First-principles data

Formula, Space group, System, measured, Method, Remark, Result
Zn₂AlTe₄ (zinc aluminum telluride), "P4̄2m, tetragonal", "Pb_Al, 1 in every 4 substituted", -, hybrid DFT (HSE06), -, density of states within about 0.4 eV of the Fermi energy 0.491 states/eV per atom
LaY₄As₅ (lanthanum yttrium arsenide), "C2/m, monoclinic", "(110)-oriented surface, 7.8 Å thick layer", -, DFT (PBEsol), -, computed band gap 0.36 eV
BaAg2AlSe4, I222, "(010) surface, 10.7 Å film", -, r²SCAN+SOC, doubtful: it includes the strain energy of another functional's geometry, E_surf 0.37 J/m²
CsCaMnCl₆ (cesium calcium manganese chloride), "C2, monoclinic", "(100)-oriented surface, 6.9 Å thick layer", -, HSE12, -, largest atomic spin magnetic moment 3.820 μ_B
Sc-Pt-Ni compound Sc₄PtNi₃, "R3̄m, rhombohedral", "(112̄0)-oriented surface, 11.2 Å thick layer", -, r²SCAN+rVV10, -, density of states within about 0.2 eV of the Fermi energy 0.649 states/eV per atom
CaZr₅N₆ (calcium zirconium nitride), "C2/m, monoclinic", "(010)-oriented surface, 9.7 Å thick layer", -, HISS, doubtful, density of states within about 0.2 eV of the Fermi energy 0.254 states/eV per atom
PtPdTe2Se2, P21/c, "Cl substituting for Te, 1 in 8", -, DFT (r2SCAN), -, unit-cell edge length a 6.404 Å; length of lattice vector b 6.385 Å; c-axis length 6.456 Å; average bond length at the dopant site (4 nearest neighbors) 2.793 Å; change in average atomic volume -0.983 %
PdSe2O5, C2/c, "Cu substituting for Pd, 1 in 4", -, vdW-DF-C09, doubtful, computed largest gap near EF 0.619 eV
Cd₂HgSe₂Te, "P3m1, trigonal", "S_Te, 1 in every 4 substituted", -, rSCAN, doubtful: it includes the strain energy of another functional's geometry, energy of substitution -0.23 eV
InCrO₃ (indium chromium oxide), "R3̄, rhombohedral", -, "InCrO3 (Pnma): ordered moment 2.5 μB (for Cr, 1.5 K, neutron powder diffraction)", hybrid DFT (HSE06), -, largest atomic spin magnetic moment 2.635 μ_B
GeO₂, "Ima2, orthorhombic", "Bi_Ge, 1 in every 12 substituted", undoped GeO2 (amorphous): optical gap 5.63 eV, DFT (LDA), -, computed largest gap near EF 2.465 eV; computed occupied-unoccupied gap 0.549 eV
Al₃As₂InP₂, "P4̄m2, tetragonal", "As_Al⁰ (next to 2 As and 2 P), supercell size: 32 atoms, reference: pure elements", -, DFT (r2SCAN), -, formation enthalpy 2.84 eV
HfZr₂TiN₂ (hafnium zirconium titanium nitride), "Amm2, orthorhombic", -, -, DFT (r2SCAN), -, unit-cell edge length a 3.222 Å; length of lattice vector b 7.676 Å; c-axis length 7.266 Å
CdZn₄Te₅ (cadmium zinc telluride), "Cm, monoclinic", "(010)-oriented surface, 6.5 Å thick layer", -, DFT (r2SCAN), -, ionization energy 5.47 eV
ZnMoO₄ (zinc molybdenum oxide), "C2/m, monoclinic", "V_Zn⁰ (site 2 of 2), periodic cell with 24 atoms", "undoped ZnMoO4 (wolframite, P2/c): band gap 3.22 eV", DFT (r2SCAN), -, computed largest gap near EF 2.766 eV; computed occupied-unoccupied gap 2.766 eV
LaO₆PtSb (112̄0), "P312, trigonal", 10.5 Å thick layer, -, DFT (r2SCAN), -, E_surf 1.58 J/m²